Calculated properties

[LAK] rhombohedral Bi (R-3m), Sb substituting for Bi, 1 in 32 (remark: doubtful): electronic density of states near the Fermi level (within about 0.4 eV) = 0.122 states/eV per atom
[r2SCAN meta-GGA] InSbO3 (R-3, rhombohedral), atomically thin sheet, 1 ML (remark: doubtful: it includes the strain energy of another functional's geometry): ΔEf = -1.6 eV per atom
[SCAN+rVV10] GaNiPd (P4/nmm, tetragonal), substitutional Zn impurity at the Pd site, 1 of 8 replaced (remark: doubtful: it includes the strain energy of another functional's geometry): energy of substitution = 0.7 eV
[DFT (PBEsol)] In2Pt2Sr (P-1, triclinic), substitutional Al impurity at the In site (4-fold site), 1 of 12 replaced: energy of substitution = -0.5 eV
[DFT (PBEsol)] D019 MoCo3 (P63/mmc), Ti substituting for Mo, 1 in 6: electronic density of states near the Fermi level (within about 0.4 eV) = 0.936 states/eV per atom, spin polarization near EF = -0.53 %, maximum spin magnetic moment on a single atom = 0.070 μB
[SevenNet-0 (machine-learned potential)] InAg5F8 (I-4, tetragonal), neutral interstitial O, pure-element reservoirs, 28-atom supercell: energy of formation = 1.5 eV
[r2SCAN+rVV10] Sc6Sb2P (P-62m): electronic density of states near the Fermi level (within about 0.4 eV) = 1.052 states/eV per atom
[DFT (PBEsol)] Rb2HgGeSe4 (I-4): ΔEf = -0.7 eV per atom
[HSE06 hybrid DFT] ZnAgPd2 (P4/mmm, tetragonal), neutral Ag vacancy, pure-element reservoirs, 32-atom supercell (remark: doubtful: it includes the strain energy of another functional's geometry): energy of formation = 1.4 eV
[HSE06 hybrid DFT] LaSeO3F (P21/m), (001) surface, 20.1 Å film: mean nearest-neighbour distance = 1.903 Å, extent of the slab's atomic coordinates along the surface normal = 19.09 Å, shortest interatomic distance = 1.668 Å
[rVV10] 1T-PtSe2 (P-3m1, trigonal), neutral native Pt interstitial, 27 atoms/cell: electronic density of states near the Fermi level (within about 0.4 eV) = 0.394 states/eV per atom
[mBEEF] CdI2 (P-3m1, trigonal), atomically thin sheet, 1 ML: electron affinity χ = 3.9 eV
[SOGGA11] InHgTlBr6 (P312, trigonal) (remark: doubtful: it relaxed to a cell whose proportions differ from the given one's by over 8%): directionally averaged hole effective mass (harmonic mean) = 3.609 m_e
[PBEsol0] Li2O (Fm-3m): calculated widest band gap in the vicinity of the Fermi level = 7.271 eV, calculated energy gap between occupied and unoccupied states = 7.271 eV; vs experimental value: band gap 8.0 eV
[PET-OMat-S (machine-learned potential)] Ni2RhFe (P4/mmm, tetragonal), neutral Ni antisite on the Fe site, pure-element reservoirs, 32-atom supercell: energy of formation = 0.5 eV
[r2SCAN meta-GGA] SnPd4Ca2Ge3 (C222, orthorhombic): lattice parameter along the a axis = 6.067 Å, b lattice parameter = 6.075 Å, c lattice constant = 10.61 Å
[PET-MAD-S 1.6+D3(BJ) (machine-learned potential)] MgCd2STe2 (P3m1), (11-20) surface, 4.4 Å film: surface formation energy = 0.4 J/m2
[HSE06 hybrid DFT] SnS2 (I41/amd, tetragonal), substitutional Na impurity at the Sn site, 1 of 8 replaced (remark: doubtful: the run may have ended in a false, metastable or unconverged electronic or spin state): calculated widest band gap in the vicinity of the Fermi level = 1.333 eV, calculated energy gap between occupied and unoccupied states = 0.000 eV, M_tot per cell = 0.000 μB, maximum spin magnetic moment on a single atom = 0.000 μB; vs experimental value: SnS2 (P-3m1): band gap 2.2 eV (n-type)
[rev-vdW-DF2] ordered Hf0.8Zr0.2S2 (C2/m, monoclinic): ΔEf = -1.7 eV per atom
[r2SCAN meta-GGA] HgCd7S2Se6 (P3m1, trigonal), neutral Hg antisite on the S site (next to 3 Cd and 1 Hg), 32 atoms/cell (remark: doubtful): M_tot per cell = 0.109 μB, maximum spin magnetic moment on a single atom = 0.012 μB
[PET-MAD-S 1.6 (machine-learned potential)] Sn3PdLa3Ge2 (P-62m, hexagonal): volume per atom = 25 Å3/atom
[r2SCAN+D3(BJ)] TaHf2S4Te2 (Cm): density ρ = 7.048 g/cm^3, mean nearest-neighbour distance = 2.572 Å, lattice parameter along the a axis = 18.64 Å, b lattice parameter = 3.506 Å, c lattice constant = 6.944 Å, cell angle beta (conventional cell) = 107.0 °
[r2SCAN meta-GGA] (11-20)-oriented IrRu3 surface (P-6m2, hexagonal), 8.1 Å thick: electronic density of states near the Fermi level (within about 0.2 eV) = 1.365 states/eV per atom
[HSE06+D3] InBiSb2Se6 (Cm, monoclinic), atomically thin sheet, 1 ML (remark: doubtful): electron affinity χ = 4.6 eV
[r2SCAN meta-GGA] Cu5Ni6Ta (P2/m, monoclinic): lattice parameter along the a axis = 4.274 Å, b lattice parameter = 5.213 Å, c lattice constant = 6.156 Å, density ρ = 10.33 g/cm^3, mean nearest-neighbour distance = 2.471 Å, cell angle beta (conventional cell) = 94.41 °
[optPBE-vdW] V2WTaS8 (P-6m2, hexagonal), neutral S vacancy (site 4 of 4), 36 atoms/cell: electronic density of states near the Fermi level (within about 0.4 eV) = 0.426 states/eV per atom, spin polarization near EF = -23.20 %, M_tot per cell = 5.47 μB, maximum spin magnetic moment on a single atom = 0.883 μB
[r2SCAN+SOC] Zr3GeN2 (P63/mmc, hexagonal), neutral Ge vacancy, 36 atoms/cell: electronic density of states near the Fermi level (within about 0.4 eV) = 0.376 states/eV per atom
[r2SCAN meta-GGA] (010)-oriented WSi3C4 surface (Cm, monoclinic), 4.6 Å thick: mean nearest-neighbour distance = 1.840 Å, extent of the slab's atomic coordinates along the surface normal = 3.265 Å, shortest interatomic distance = 1.777 Å
[r2SCAN+rVV10] alpha-Sn (Fd-3m): electronic density of states near the Fermi level (within about 0.4 eV) = 0.058 states/eV per atom
[r2SCAN meta-GGA] (110)-oriented MoW2Ge3Si3 surface (I4mm, tetragonal), 4.6 Å thick (remark: doubtful): E_vac − EF = 4.6 eV
[DFT (PBEsol)] In2Y6CO (Fm-3m, cubic), substitutional N impurity at the O site, 1 of 4 replaced: electronic density of states near the Fermi level (within about 0.4 eV) = 0.368 states/eV per atom
[SCAN] Rh2ScSi2 (I4/mmm, tetragonal), substitutional Pt impurity at the Rh site, 1 of 10 replaced: electronic density of states near the Fermi level (within about 0.4 eV) = 0.394 states/eV per atom